Simulation summary

InGaN₂ (R-3m, no. 166), under 6 GPa pressure by r²SCAN → lattice parameter along the a axis 3.115 Å, c lattice constant 15.34 Å, D_calc 8.214 g/cm³, mean distance to the closest neighbouring atom 2.174 Å, minimum first-shell coordination distance d_min of In 2.279 Å, longest In–neighbour distance in the first coordination sphere 2.279 Å
Hf₂Sn (Cmmm, no. 65), biaxial ε_∥ = +1%, (100) plane by r²SCAN → lattice parameter along the a axis 4.423 Å, lattice parameter b 14.31 Å, c lattice constant 4.115 Å, D_calc 12.13 g/cm³, mean distance to the closest neighbouring atom 3.025 Å, minimum first-shell coordination distance d_min of Hf 3.021 Å
Pd₂Si (P-62m, no. 189) by r²SCAN → lattice parameter along the a axis 6.475 Å, c lattice constant 3.496 Å, D_calc 9.455 g/cm³, mean distance to the closest neighbouring atom 2.461 Å, d_min(Pd–any atom) 2.411 Å; vs observed: a = 6.49, c = 3.43 Å (C22), density 9.46 g/cm³ (hexagonal, large cell)
MgTlO₆I (P312, no. 149) by r²SCAN → lattice parameter along the a axis 5.185 Å, c lattice constant 4.689 Å, D_calc 6.868 g/cm³, mean distance to the closest neighbouring atom 1.946 Å
wurtzite GaN (P63mc) by PBEsol → lattice parameter along the a axis 3.181 Å, c lattice constant 5.184 Å, D_calc 6.120 g/cm³, mean distance to the closest neighbouring atom 1.945 Å, average distance between N and its 4 nearest neighbours 1.947 Å; vs observed: a = 3.19 Å (300 K), density 6.1 g/cm³ (hexagonal, 293 K)
K6Cd3O (C2/m) by PBEsol (remark: doubtful) → lattice parameter along the a axis 13.53 Å, conventional unit cell angle β 93.89 deg
CaCuPtSi₂ (I-4m2, no. 119) by r²SCAN → lattice parameter along the a axis 4.113 Å, c lattice constant 9.892 Å, D_calc 7.043 g/cm³, mean distance to the closest neighbouring atom 2.553 Å, minimum first-shell coordination distance d_min of Si 2.390 Å, longest Si–neighbour distance in the first coordination sphere 2.421 Å
BaPdH2 (R-3m) by r²SCAN → lattice parameter along the a axis 4.631 Å, c lattice constant 12.92 Å, D_calc 5.104 g/cm³, mean distance to the closest neighbouring atom 1.921 Å
BSi₂As (I-42d, no. 122), under 1.5 GPa pressure by HSE06 → lattice parameter along the a axis 5.055 Å, c lattice constant 9.986 Å, D_calc 3.694 g/cm³, mean distance to the closest neighbouring atom 2.104 Å, minimum first-shell coordination distance d_min of As 2.377 Å, longest As–neighbour distance in the first coordination sphere 2.377 Å
half-Heusler TiPtGe (F-43m, no. 216) by r²SCAN → lattice parameter along the a axis 5.950 Å, D_calc 9.951 g/cm³, mean distance to the closest neighbouring atom 2.576 Å, average distance between Pt and its 8 nearest neighbours 2.576 Å; vs observed: a = 5.935 Å (powder, diffraction)
Cu₂MnSiSe₄ (I-42m, no. 121), biaxial ε_∥ = -0.8%, (001) plane by HSE06 → lattice parameter along the a axis 5.634 Å, c lattice constant 11.09 Å, D_calc 4.964 g/cm³, mean distance to the closest neighbouring atom 2.361 Å, minimum first-shell coordination distance d_min of Se 2.292 Å, longest Se–neighbour distance in the first coordination sphere 2.570 Å
CsRbIn₂O₂ (Cm, no. 8) by r²SCAN → lattice parameter along the a axis 14.14 Å, lattice parameter b 3.592 Å, c lattice constant 6.564 Å, D_calc 4.978 g/cm³, mean distance to the closest neighbouring atom 2.464 Å, conventional unit cell angle β 106.2 deg